cubic LiLuPdGe [No. 216] was studied in HSEsol, where its cell volume per atom equals 16 Å3/atom.
Within MACE-MPA-0 (machine-learned potential), tetragonal Li$_{5}$PSe [No. 123] is found to have a cell volume per atom of 15 Å3/atom.
Within SevenNet-l3i5 (machine-learned potential), rhombohedral Co$_{2}$FeNiS$_{6}$ [No. 146] (+0.75% uniaxial strain along [0001]) is found to have a cell volume per atom of 14 Å3/atom.
MgCd3SeTe3 [Amm2] was studied in PET-MAD-S 1.6 (machine-learned potential), where its cell volume per atom equals 33 Å3/atom.
Ta2W4Mo [R-3m] (+1.2% uniaxial strain along [0001]) was studied in EAM (force field), where its cell volume per atom equals 16 Å3/atom.
Within SOGGA, Ni3AuO [Pm-3m] is found to have a cell volume per atom of 11 Å3/atom.
Within PET-OMAD-S (machine-learned potential), rhombohedral ordered Ga$_{0.625}$Al$_{0.375}$N [No. 160] is found to have a cell volume per atom of 11 Å3/atom.
Within r2SCAN+D3(BJ), trigonal zirconium molybdate (ZrMo$_{2}$O$_{8}$) [No. 164] (+1% uniaxial strain along [1-100]) (remark: doubtful: it relaxed to a cell whose proportions differ from the given one's by over 8%) is found to have a cell volume per atom of 15 Å3/atom. Experimentally, unstrained ZrMo2O8 (C2/c) has a volume of 13.00 Å³/atom (diffraction).
Within DFT (r2SCAN), orthorhombic ScZrNO$_{2}$ [No. 24] (at 8 GPa) is found to have a cell volume per atom of 12 Å3/atom.
Within DFT (r2SCAN), cubic Mn$_{4}$RhPt [No. 216] (remark: not the ground state) is found to have a cell volume per atom of 12 Å3/atom.
Within SevenNet-0 (machine-learned potential), tetragonal Cu$_{2}$SiSe$_{4}$ [No. 121] is found to have a cell volume per atom of 23 Å3/atom.
monoclinic La$_{2}$CoSiGe [No. 8] (-2.4% uniaxial strain along [100]) was studied in DFT (PBEsol), where its cell volume per atom equals 22 Å3/atom.
Within MACE-MPA-0 (machine-learned potential), hexagonal Mg$_{7}$Tl [No. 187] is found to have a cell volume per atom of 23 Å3/atom.
Within PET-OMAD-S (machine-learned potential), orthorhombic B$_{2}$NP [No. 31] is found to have a cell volume per atom of 9 Å3/atom.
Within DFT-LDA, CrAsSiO [Pmmn] (spins parallel) is found to have a cell volume per atom of 15 Å3/atom.
Within DFT-LDA, rhombohedral LaCuO$_{3}$ [No. 167] is found to have a cell volume per atom of 11 Å3/atom. When it is measured, the volume is 11.54 Å³/atom (diffraction).
Within DFT (PBEsol), monoclinic Ba$_{2}$SrIn$_{2}$As$_{4}$ [No. 12] (+0.8% biaxial strain in the (001) plane) is found to have a cell volume per atom of 29 Å3/atom.
Within WC, monoclinic AgHSe [No. 9] is found to have a cell volume per atom of 18 Å3/atom.
cubic ZrOs$_{2}$Sn [No. 225] was studied in DFT (r2SCAN), where its cell volume per atom equals 17 Å3/atom.
Within DFT (PBEsol), Li6PO5Cl [F-43m] is found to have a cell volume per atom of 11 Å3/atom.
Within DFT (r2SCAN), tetragonal Ir$_{5}$Pt [No. 123] is found to have a cell volume per atom of 14 Å3/atom.
Cu2ZnTiS4 [Pmn21] was studied in PET-OMat-S+D3(BJ) (machine-learned potential), where its cell volume per atom equals 19 Å3/atom.
Within PET-OMat-S (machine-learned potential), tetragonal CaBeZn$_{2}$S$_{4}$ [No. 121] is found to have a cell volume per atom of 21 Å3/atom.
NaCl-type gallium(II) telluride (+0.75% uniaxial strain along [001]) was studied in DFT (PBEsol), where its cell volume per atom equals 24 Å3/atom. When unstrained GaTe (C2/m) is measured, the volume is 29.94 Å³/atom (diffraction).